## Cu3Cr2NiO6 (C2/m)
PBE+U results
net magnetic moment: 0.58 μB/atom

## FeSbO4 (ferric antimonate) (Cmmm), uniaxial strain ε = +1.2% along [010]
HSE results
net magnetic moment: 0.00 μB/atom

## RePt3S6Se2 (P2/m)
PBE+D3(BJ) results
net magnetic moment: 0.14 μB/atom

## BaNi2Si2O8 (P-3m1)
r²SCAN results
net magnetic moment: 0.00 μB/atom

## SrRuO3 (I4/mcm)
LDA results
net magnetic moment: 0.23 μB/atom
experiment: SrRuO3 (orthorhombic distorted perovskite (GdFeO3 type), Pnma): saturation moment per atom 0.28 μB (high-field magnetization)

## HfVTiO6 (P3m1)
PBEsol+U results
net magnetic moment: 0.11 μB/atom

## Li2MnTa3O8 (R3m), +2% uniaxial strain along [0001]
GGA-PBE results
net magnetic moment: 0.34 μB/atom

## ZrV4Ni5Sn5 (R3m)
GGA-PBE results
net magnetic moment: 0.26 μB/atom